Calculated properties

formula & symmetry & case & theory & remark & calculated E_g [eV] & lab value \\
\hline
TaSnPt2Te8 & P2/m & - & rev-vdW-DF2 & - & 0.0 & - \\
ordered Mo0.5W0.5S2 & P-6m2 & at 1 GPa & r2SCAN+rVV10 & - & 0.8 & Mo0.5W0.5S2 (alloy, P63/mmc) at ambient pressure: band gap 1.4 eV (photoluminescence at ambient conditions) \\
Fe4Co & Fmmm & +2% biaxial strain in the (001) plane, other dimensions held & PBEsol & - & 0.0 & - \\
GaAlInN3 & P3m1 & - & GW (G0W0 from PBE) & - & 2.3 & - \\
double perovskite MgLa2TiO6 & - & +0.8% uniaxial strain along [100] & PBEsol & - & 3.2 & - \\
Cr4C3N & Pm-3m & - & PBE & not the ground state & 0.0 & - \\
CoNiSi4 & I41/amd & -1.6% uniaxial strain along [110] & PBE & - & 0.0 & - \\
CuAuTe & Cmcm & - & WC & - & 0.0 & - \\
NaTaO3 & R3c & - & HSE06@PBE & - & 4.6 & NaTaO3 (perovskite, Pnma): band gap 4.0 eV (powder, diffuse reflectance) \\
Sn5SiGe6 & P3m1 & - & HSEsol & - & 0.0 & - \\
ZnSn2GeO4 & Cm & -1.2% biaxial strain in the (100) plane & HSE06@PBE & - & 2.0 & - \\
LaYO3 & P3m1 & at 5 GPa & PBE0@PBE & - & 6.6 & - \\
Al2Se2Te & R3m & - & LDA & - & 0.0 & - \\
CuAu-I-type GaSb0.5As0.5 & - & +1.6% biaxial strain in the (100) plane & AM05 & - & 0.0 & unstrained GaSb0.5As0.5 (alloy, F-43m): band gap 0.81 eV \\
B4 ZnO & - & - & GW (G0W0 from PBE) & - & 1.9 & band gap 3.35 eV (hexagonal) \\
RbNbO3 & P4mm & - & GW (G0W0 from PBE) & - & 3.2 & - \\
TiGe2S2O4 & P1 & - & r2SCAN & - & 2.6 & - \\
W2Mo2SeTe7 & P3m1 & -1% biaxial strain in the (0001) plane & HSE06@PBE & - & 1.0 & - \\
zincblende Si0.5Ge0.5 & F-43m & - & GW (G0W0 from PBE) & - & 1.1 & Si0.5Ge0.5 (alloy, amorphous): optical gap 1.43 eV (film, hydrogenated a-Si,Ge:H, about 50 at.% Ge, magnetron sputtered, Tauc plot) \\
K2RuCl3Br3 & R3m & +1% biaxial strain in the (0001) plane & PBE & - & 0.0 & - \\
AlB7N8 & P-6m2 & at 3 GPa & r2SCAN+D3(BJ) & - & 2.6 & - \\
monoclinic RbTaO3 & - & +3.6% uniaxial strain along [010] & PBEsol & - & 3.4 & - \\
AlYO3 & P3m1 & at 10 GPa & PBEsol & doubtful & 3.4 & - \\
AuB3As3 & Pm & - & SCAN & - & 0.0 & - \\
Cs2Au2I3Cl3 & Fmm2 & - & HSE06@PBE & - & 1.1 & - \\
CaSnS3 & R3m & - & HSE06@PBE & - & 0.8 & CaSnS3 (orthorhombic, Pnma): band gap 1.72 eV (film) \\
LiCrO2 & C2/m & - & HSE06 & - & 4.7 & - \\
Zr3SiO8 & C2/m & - & GW (G0W0 from PBE) & - & 4.0 & - \\
Na4Br3Cl & Pm-3m & at 1 GPa & HSE06 & - & 5.6 & - \\
GaCu2InO4 & P-3m1 & - & PBE & - & 0.3 & - \\
HfSSe & - & atomically thin sheet, +2% biaxial strain in its plane & HSE06@PBE & - & 1.9 & - \\
CaMg2Sb2 & P-3m1 & -1.2% biaxial strain in the (10-10) plane & PBE0@PBE & - & 1.8 & - \\